DFT results

zinc-blende InP, (001) plane strained biaxially by -3% by Vashishta (force field) (remark: without LO-TO splitting) -> top zone-centre optical mode 334 cm^-1 [experiment: unstrained InP (zinc blende, F-43m): highest zone-centre phonon 302 cm⁻¹ (confocal micro-Raman)]
cubic BP by PBE0@PBE -> calculated band gap Eg 2.60 eV [experiment: band gap 2.0 eV (zinc blende)]
Li2F [P-3m1] by PBEsol -> near-Fermi-level density of states (DOS, window half-width ≈ 0.2 eV) 0.137 states/eV per atom
ordered Hg0.25Cd0.75S [P3m1], cell parameters taken from HgZn3S4 by HSE06@PBE -> calculated band gap Eg 1.80 eV